Simulation summary

When In1 La2 (space group P6₃/mmc) (fixed Gd₂In cell) is calculated with LAK, the D(E) averaged from about 0.2 eV below to about 0.2 eV above EF is 1.018 states/eV per atom.

When N2 Se2 V1 W1 (space group P4/mmm) (-1.5% isotropic strain within the (001) plane) is calculated with PBE+D3(BJ), the cell volume per atom is 14 Å^3/atom.

We ran DFT-PBEsol on ScGaN2 (space group P3m1) and found that its formation energy from the elements is -1.1 eV atom⁻¹.

Experimentally, Sb2 Te3 (R-3m) at ambient pressure has a density of 6.5 g/cm³ (300 K). Experimentally, Sb2 Te3 (trigonal, R-3m) at ambient pressure has a = 4.252 Å. When Sb2 Te3 (space group R3̄m) (at 2 GPa) is calculated with PBE+D3(BJ), the lattice constant a is 4.220 angstrom, the c is 29.33 angstrom, the theoretical density is 6.897 g/cc, the avg. NN distance rNN is 3.011 angstrom, the minimum first-shell coordination distance d_min of Te is 2.984 angstrom and the maximum distance from Te to its first-shell neighbors is 3.116 angstrom.

When La1 O4 Sr1 V1 (space group Aem2) is calculated with PBE+U, the theoretical band gap on the k-point mesh, which may exceed the true gap (0 if below 0.1 eV) is 1.68 eV.

Experiment gives NiFe (P4/mmm) at ambient pressure a volume of 11.49 Å³/atom (diffraction). When tetrataenite (NiFe) (at 10 GPa) is calculated with DFT-PBE, the cell volume per atom is 11 Å^3/atom.

Experiment gives unstrained Li8 O6 Pb1 (R-3) a volume of 9.24 Å³/atom (diffraction). When Li8 O6 Pb1 (space group R3̄) (-2% isotropic strain within the (112̄0) plane) is calculated with DFT-PBEsol, the cell volume per atom is 9 Å^3/atom.

When Pt1 Ru3 Si5 Ti1 (space group P4mm) (fixed Ru₃PtNiSi₅ cell) is calculated with optB86b-vdW, the D(E) averaged from about 0.2 eV below to about 0.2 eV above EF is 0.314 states/eV per atom.